Simulation summary

According to HSE12s, delafossite InAgO<sub>2</sub> (+1.12% shear strain between [1-100] and [11-20]) has a calculated E<sub>g</sub>^dir of 2.807 eV. In the lab, unstrained InAgO2 (3-layer polytype, R-3m) shows a smallest direct gap of 3.0 eV (powder, diffuse reflectance).
At the MACE-MPA-0 (machine-learned potential) level, SrGeP<sub>2</sub>O<sub>8</sub> (space group #12) shows a polycrystalline shear modulus in the Voigt-Reuss-Hill approximation of 51.92 GPa, an E<sub>VRH</sub> of 127.1 GPa, a ν<sub>VRH</sub> of 0.224, a longitudinal sound velocity v<sub>l</sub> (polycrystalline) of 6.217 km/s, a shear sound speed (polycrystalline) of 3.708 km/s and a Debye characteristic temperature from elastic data of 521.9 K.
According to MACE-MPA-0 (machine-learned potential), the tantalum niobium carbide Ta<sub>4</sub>NbC<sub>4</sub> (space group #87) has a volume per atom of 12.2 Å³/atom.
According to GAM, the silver tungsten oxide Ag<sub>4</sub>WO<sub>5</sub> (space group #87) (-1% biaxial strain in the (001) plane) has an energy difference ΔE with respect to the unstrained lattice of 1.205 meV per atom and an average in-plane stress (tensile positive) of -0.890 GPa.